Computed values

Crystal	Symmetry	System	Functional	Remark	Result	measured
Fe4N	Pm-3m	-	revPBE	-	total magnetic moment per atom 1.73 μ_B/atom	saturation moment per atom 1.76 μB (γ', low temperature)
In2S3	R-3m	-	optB88-vdW	-	mean atomic volume 23.3 Å^3/atom	In2S3 (R-3c): volume 21.83 Å³/atom (diffraction)
CsCl-type LaHg	Pm-3m	-	DFT (PBE)	-	electronic DOS in a window of about ±0.2 eV centered on the Fermi energy 1.472 states/eV per atom; average vF 3.134 10⁵ m/s	-
Cs2ClBr	P4/mmm	ε_biax = +3.6% in the (001) plane	DFT (PBEsol)	-	mean atomic volume 38.0 Å^3/atom	-
MgZnO2	R-3m	+0.5% axial strain in the [11-20] direction	MACE-MPA-0 (machine-learned potential)	-	lowest ω_opt(Γ) (< 0 if imaginary) 102.8 cm^-1	-
21R-SiC	-	ε_biax = -0.8% in the (0001) plane	DFT (PBE)	-	calculated energy band gap 1.81 eV	unstrained SiC (21R, R3m): band gap 2.86 eV (exciton energy gap, at 4.2 or 6 K)
Hf4CoCu	C2/m	+1.5% uniaxial deformation along [010], cell otherwise fixed	DFT (PBE)	-	electronic DOS in a window of about ±0.2 eV centered on the Fermi energy 0.778 states/eV per atom; spin polarization near EF 7.18 %; largest local magnetic moment (spin contribution) 0.861 Bohr magnetons; energy relative to the unstrained structure 2.682 meV per atom; σ (uniaxial, tension positive) 3.098 GPa	-
BaFCl	P4/nmm	on the lattice of BaFBr	DFT (PBE)	without LO-TO splitting	highest-frequency Γ mode without LO–TO splitting 249 cm^-1	-
Ga6Al2NAs7	P3m1	-	GFN1-xTB (tight binding)	-	compression modulus 62 GPa	-
AgAlCr4S8	F-43m	-	DFT (PBE)	-	total magnetic moment per atom 0.86 μ_B/atom	-
Hf2SnSiO8	I-4m2	-	PBE0@PBE	-	calculated direct band gap 6.152 eV	-
PdAuSn6Bi2	P2	-	DFT (PBEsol)	-	min. Pd–1NN distance 2.760 angstrom; longest Pd bond length in the first coordination shell 2.876 angstrom	-
InGa2AsSb2	I-4m2	+1% uniaxial deformation along [100], cell otherwise fixed	DFT (PBEsol)	-	calculated energy band gap 0.00 eV	-
In3GaSe3S	P3m1	ε_biax = -0.5% in the (0001) plane	DFT-LDA	doubtful: the gap is so narrow that the bands may be inverted	electron effective mass 0.07 m₀	-
CaGaScN2	R3m	-	DFT (PBEsol)	doubtful	electron effective mass 0.90 m₀	-
InGaSbAs	R3m	-	revPBE	-	mean atomic volume 30.7 Å^3/atom	-
ZrTi3TaN5	I4mm	-	MACE-MPA-0 (machine-learned potential)	-	elastic modulus C44 89.92 GPa	-
CuS	P42/mmc	+2% biaxial strain in the (001) plane	DFT (PBEsol)	-	calculated energy band gap 0.00 eV	-
Pb2ZrTiO6	Pmm2	-2% axial strain in the [001] direction	DFT (PBE)	doubtful	electron effective mass 1.11 m₀	-
B2 RuSi	-	-	r2SCAN meta-GGA	doubtful: the k-mesh, or the interpolation on it, may be too coarse	electronic DOS in a window of about ±0.2 eV centered on the Fermi energy 0.118 states/eV per atom	-
HfWO5	I4mm	-	DFT (PBE)	-	lattice parameter a 5.322 angstrom; lattice constant c 9.676 angstrom; calculated density 5.359 g/cm3; mean nearest-neighbor separation 1.879 angstrom; min. O–1NN distance 1.829 angstrom; longest O bond length in the first coordination shell 2.022 angstrom	-
RuCo2NiSi8	Cmmm	ε_biax = +2% in the (001) plane	LDA (VWN)	-	electronic DOS in a window of about ±0.4 eV centered on the Fermi energy 0.355 states/eV per atom	-
Ge3Si3N8	P-6	-	DFT-LDA	doubtful: it includes the strain energy of another functional's geometry	formation energy per atom -1.04 eV/atom	-
2H-SiGe	-	-	AM05	-	formation energy per atom 0.03 eV/atom	-